Calculations on rhombohedral tellurium trioxide [R-3c, rhombohedral] (uniaxially strained by +2% along [0001]) with DFT-r2SCAN yield a unit-cell parameter a of 4.903 angstrom, a unit-cell parameter c of 13.34 angstrom, a calculated density of 6.300 g/cm^3, an average nearest-neighbour interatomic distance of 1.922 angstrom, a shortest center-to-vertex distance in the Te coordination polyhedron of 1.922 angstrom and a longest center-to-vertex distance in the Te coordination polyhedron of 1.922 angstrom. Measurements on unstrained TeO3 (R-3c) find a = 4.901, c = 13.03 Å (powder X-ray diffraction) and a density of 5.07 g/cm³.